Computed values

According to HSE, SnTl$_{2}$ZnP$_{4}$ (I$\bar{4}$2m) has a calculated band gap E$_{g}$ of 0.57 eV.
At the HSE level, Ag$_{4}$NaBr$_{5}$ (I4/mmm) (+1.6% biaxial strain in the (001) plane) shows a calculated band gap E$_{g}$ of 2.25 eV.
According to GGA-PBEsol, BaSiS$_{3}$ (C2/m) has a calculated band gap E$_{g}$ of 2.71 eV.
At the DD-PBE0 level, Al$_{2}$InBN$_{4}$ (P$\bar{4}$2m) (+1.2% uniaxial strain along [001]) shows a calculated band gap E$_{g}$ of 3.42 eV.
According to HSE, Ga$_{2}$InBPN$_{3}$ (Cm) has a calculated band gap E$_{g}$ of 0.66 eV.
According to GGA-PBEsol, YLaInSn (F-43m) has a calculated band gap E$_{g}$ of 0.00 eV.
According to DD-r²SCANH, AlGa$_{2}$PAs$_{2}$ (I$\bar{4}$m2) (+1.6% biaxial strain in the (001) plane) has a calculated band gap E$_{g}$ of 1.93 eV.
According to HSE, Li$_{2}$SiS$_{3}$ (Cmc2$_{1}$) (at 8 GPa) has a calculated band gap E$_{g}$ of 4.17 eV.
According to GW (G0W0@PBEsol), Al$_{2}$GaAs$_{3}$ (P3m1) (+2.4% biaxial strain in the (11-20) plane, other dimensions held) has a calculated band gap E$_{g}$ of 1.43 eV.
According to DFT-LDA, CuCaSb (P4/nmm) has a calculated band gap E$_{g}$ of 0.00 eV.
According to r²SCAN, Zr$_{4}$YO$_{9}$ (P1) (at 2.5 GPa) has a calculated band gap E$_{g}$ of 0.00 eV.
According to HSE, Cs3Bi2Br9 (P-3m1) (-1.5% biaxial strain in the (0001) plane) has a calculated band gap E$_{g}$ of 3.35 eV. In the lab, unstrained Cs3Bi2Br9 (layered vacancy-ordered perovskite, P-3m1) shows an optical gap of 2.46 eV (powder, UV-vis reflectance).
At the vdW-DF-cx level, Ti$_{2}$N$_{2}$O (C2/m) (on the lattice of Hf2N2O) shows a calculated band gap E$_{g}$ of 1.47 eV.
According to r²SCAN, Sc$_{2}$Ca$_{3}$O$_{6}$ (I4/mmm) (on the lattice of Ca3Al2O6) has a calculated band gap E$_{g}$ of 3.49 eV.
At the HSE level, CaSrS$_{2}$ (P4/mmm) shows a calculated band gap E$_{g}$ of 3.40 eV.
According to SG4, Zn2SnSeS3 (Cm) has a calculated band gap E$_{g}$ of 1.40 eV.
At the HSE level, gallium monoxide (Imm2) (+0.5% uniaxial strain along [010]) shows a calculated band gap E$_{g}$ of 2.81 eV.
At the HISS level, Al$_{3}$InP$_{3}$As (P3m1) (on the lattice of InGa3P3As) shows a calculated band gap E$_{g}$ of 2.41 eV.
At the HSE03 level, Ga3B2NAs4 (R3m) shows a calculated band gap E$_{g}$ of 0.00 eV.
According to DD-r²SCANH+SOC, K3Ag3As2 (R-3m) has a calculated band gap E$_{g}$ of 1.96 eV.
According to mTASK, Cd$_{2}$Mg$_{2}$SSe$_{3}$ (P3m1) has a calculated band gap E$_{g}$ of 3.11 eV.
According to HSE, Hg2Cd4TeSSe4 (Cm) has a calculated band gap E$_{g}$ of 0.64 eV.
According to PBEsol+D3(BJ), Li2O (P42/mnm) has a calculated band gap E$_{g}$ of 3.52 eV. Measurements on Li2O (Fm-3m) find a band gap of 8.0 eV.
According to HSE, orthorhombic Cd3SSeTe (Imm2) (at the lattice parameters of Hg3SSeTe) has a calculated band gap E$_{g}$ of 1.35 eV.